Simulation summary

* tetragonal SnMg2S4 (#82): r2SCAN meta-GGA density 2.82 g/cm^3, formation energy with respect to competing phases 70 meV/atom; vs expt.: SnMg2S4 (orthorhombic, Pnma): density = 3.237 g/cm³ (single crystal, calculated from X-ray cell)
* Ir3ZnIn2 (P-3m1): DFT (PBEsol) calculated E_g 0.00 eV
* hexagonal Ti5Ge3 (#193): r2SCAN meta-GGA atomic volume 16.0 Å^3/atom; vs expt.: volume = 16.06 Å³/atom (diffraction)
* hexagonal SnCuLi (#194): DFT (PBEsol) density 6.39 g/cm^3, D(E_F) 0.26 per eV per atom
* cubic InPd2Pr (#225): r2SCAN meta-GGA density 9.36 g/cm^3, formation energy with respect to competing phases 83 meV/atom, D(E_F) 0.60 per eV per atom
* orthorhombic NbMg2BO6 (#62): HSE06 hybrid DFT calculated E_g 5.33 eV
* tetragonal Bi2Th (#129): r2SCAN+rVV10 energy width of the hyperbolic regime 0.00 eV, chroma C* 4, CIELAB lightness 75, a* -3, colour coordinate b* -3, minimum plasma energy over polarizations 2.98 eV
* HgAs2O6 (P-31m): HSE06 hybrid DFT calculated E_g 2.69 eV
* LiCaAlN2 (P3m1): r2SCAN meta-GGA calculated E_g 2.49 eV
* tetragonal Cd2AuPtLa (#107): r2SCAN meta-GGA formation enthalpy -0.71 eV atom⁻¹
* hexagonal PtLi2F (#194): r2SCAN+rVV10 degree of current spin polarization (negative when minority-spin dominated) 0.0 %, RMS Fermi velocity v_F,rms 9.86 10⁵ m/s, bulk resistivity times mean free path, ρ_0λ 15.4 10⁻¹⁶ Ω m², resistivity × electron MFP, best axis 10.4 10⁻¹⁶ Ω m², ω_p (maximum over directions) 6.95 eV
* orthorhombic Pd3NaSi2 (#74): DFT (PBEsol) formation enthalpy -0.65 eV atom⁻¹
* SbSeBr (P3m1): r2SCAN+rVV10 calculated direct gap E_g^dir 1.10 eV
* Y2O2(CO3) (Cmcm): HSE06 hybrid DFT net magnetic moment μ 0.00 Bohr magnetons per atom
* rhombohedral Cu4CaP2 (#166): r2SCAN+rVV10 atomic volume 14.5 Å^3/atom
* hexagonal TiP (#194): DFT (PBEsol) intrinsic resistivity at 300 K 23.4 uOhm cm